Simulation summary

Task: estimate the DFT (r2SCAN) result for CaPbZr2O6 (P4/mmm).
Answer: calculated smallest direct gap 3.349 eV

Task: estimate the DFT-PBEsol result for ordered Ga0.125Al0.875P (R3m).
Answer: formation energy -0.55 eV per atom

Q: What does PET-OMAD-S (machine-learned potential) give for LiBO2 (P21/c) (at 6 GPa)?
A: The volume is 8.0 Å³ per atom.
As measured, LiBO2 (P21/c) at ambient pressure has a volume of 9.26 Å³/atom (diffraction).

Task: estimate the PET-MAD-S 1.6 (machine-learned potential) result for SnSi2O6 (C222).
Answer: volume 16.2 Å³ per atom